DFT results

- Mg3Te2S in No. 9, at 1 GPa: r²SCAN+D3(BJ)-ATM computed minimum direct energy gap 3.044 eV
- B-V2O5 in C2/c, +3% shear strain between [001] and [010]: evGW0@PBEsol computed minimum direct energy gap 3.342 eV [measured: unstrained V2O5 (Pmmn): smallest direct gap = 2.3 eV (powder, diffuse reflectance)]
- In4SnO8 in No. 12: DFT-PBEsol computed minimum direct energy gap 1.246 eV
- ordered Cd0.25Hg0.5Zn0.25S in No. 8, -1.5% uniaxial strain along [100]: DFT-HSE06 computed minimum direct energy gap 1.352 eV, strain energy per atom 1.303 meV atom⁻¹, σ_uniaxial (tensile > 0) -1.139 GPa
- rocksalt NaF in No. 225: GW (G₀W₀@PBE) computed minimum direct energy gap 10.56 eV [measured: band gap = 11.5 eV (approximate value)]
- kesterite Cu2ZnSnS4: DD-r²SCANH computed minimum direct energy gap 1.180 eV
- cubic AlSb, -0.75% biaxial strain in the (110) plane: DD-PBE0 computed minimum direct energy gap 2.061 eV [measured: unstrained AlSb (zincblende, F-43m): smallest direct gap = 2.3 eV (295 K, critical point E0, electroreflectance)]
- rocksalt SrS: DFT-r2SCAN computed minimum direct energy gap 3.384 eV [measured: smallest direct gap = 4.83 eV (NaCl structure, 2 K, at X)]
- In2AlGaS4 in P1, on the lattice of In2AlGaSe4: WC computed minimum direct energy gap 1.430 eV
- ordered Ga0.75Al0.25P in No. 115, +1.5% biaxial strain in the (001) plane, other dimensions held: BEEF-vdW computed minimum direct energy gap 1.575 eV
- BaCa2Br6 in No. 162: DFT-HSE06 computed minimum direct energy gap 5.904 eV
- CaAl4As4Se in R3m: GW (G₀W₀@r²SCAN) computed minimum direct energy gap 2.209 eV
- Cu2ZnGeTe4 in No. 82, -0.5% biaxial strain in the (110) plane: DFT-r2SCAN (remark: doubtful: the gap is so narrow that the bands may be crossed or inverted) computed minimum direct energy gap 0.199 eV
- alpha-Si3N4, +1.5% biaxial strain in the (11-20) plane: HSEsol computed minimum direct energy gap 6.132 eV [measured: unstrained Si3N4 (P31c): optical gap = 5.6 eV (powder, diffuse reflectance edge)]
- SrBi2Sc2O7 in R32: DFT-HSE06 computed minimum direct energy gap 4.917 eV
- RbLi2AsBr6 in R-3, on the lattice of RbLi2SbBr6: PBE0 computed minimum direct energy gap 4.643 eV
- TeP2O6F2 in No. 147: r²SCANh computed minimum direct energy gap 5.029 eV
- C4F12P2 in P-1, at 1 GPa: DD-PBE0 computed minimum direct energy gap 7.410 eV
- Mg3BiClI2 in No. 6: DFT-HSE06 computed minimum direct energy gap 1.261 eV, hole eff. mass (directional harmonic avg.) 0.335 mₑ
- orthorhombic LaScO3, +2.4% uniaxial strain along [010], other dimensions held: DD-RSH-CAM computed minimum direct energy gap 7.331 eV [measured: unstrained LaScO3 (Pnma): band gap = 6.0 eV (onset of optical conductivity)]
- AuGaO2 in No. 194: HSE12s computed minimum direct energy gap 2.796 eV
- ordered MgS0.4Se0.6 in No. 44: DFT-HSE06 computed minimum direct energy gap 3.742 eV
- SrCdO2 in No. 166: SCAN0 computed minimum direct energy gap 4.621 eV
- ordered Cs0.8Li0.2I in No. 166: DFT-HSE06 computed minimum direct energy gap 4.558 eV